orthorhombic AsGa2P [Cmm2, no. 35], -2% [100] uniaxial strain by PBEsol => a-axis length 7.688 Å, lattice parameter b 15.69 Å, lattice parameter c 5.592 Å, mass per unit volume 4.831 g/cm^3, nearest-neighbor distance averaged over all atoms 2.373 Å, shortest As nearest-neighbour distance 2.411 Å
SnBi2Te4 [I-4m2], +1% uniaxial strain along [001] by PBEsol => volume per atom 34.5 A^3/atom
rhombohedral CdIn2O6Zn2 [R3m, no. 160] by PBEsol => volume per atom 13.5 A^3/atom
high quartz (O2Si), +1.5% (10-10) biaxial strain by PBEsol (remark: doubtful) => harmonic mean of the directional hole effective masses 3.033 mₑ
trigonal Mo4SSe7 [P3m1, no. 156], +1% (0001) biaxial strain by PET-OMat-S+D3(BJ) (machine-learned potential) => volume per atom 19.7 A^3/atom
body-centered cubic Mo by LDA => volume per atom 15.2 A^3/atom; vs lab value: volume 15.58 Å³/atom (diffraction)
Mg4N [Pm-3m] by PBE => B_0 62 GPa
hexagonal close-packed Ti by PBEsol => electronic density of states near the Fermi level (within about 0.2 eV) 1.059 states/eV per atom, average band velocity magnitude at E_F 2.601 10⁵ m/s, Voigt–Reuss–Hill shear modulus 44.85 GPa, isotropic Young's modulus in the Voigt–Reuss–Hill (VRH) scheme 119.6 GPa, C11 179.2 GPa, C12 93.03 GPa; vs lab value: shear modulus 44.8 GPa (polycrystal, 298 K), Young's modulus 110 GPa (annealed), C11 163 GPa (hexagonal, single crystal), C12 92 GPa (hcp alpha, single crystal, ultrasonic)
GaGe2S5Sb, two-dimensional (2D) nanosheet, at the lattice parameters of ScGe2SbS5 by r2SCAN => calculated minimum direct band gap 0.862 eV
monoclinic NbTaW2 [P2/m, no. 10] by vdW-DF-cx => electronic density of states near the Fermi level (within about 0.2 eV) 0.657 states/eV per atom
tetragonal Ag3Sn [I4/mmm, no. 139] by PBEsol => formation energy from the elements -0.03 eV atom⁻¹; vs lab value: Ag3Sn (Pmmn): formation enthalpy -16.8 kJ/mol (298 K)
tetragonal N5Sc4Y [I4/m, no. 87] by r²SCAN+D3(BJ)-ATM => min. optical phonon freq. at Γ (imag. as negative) 199.4 cm⁻¹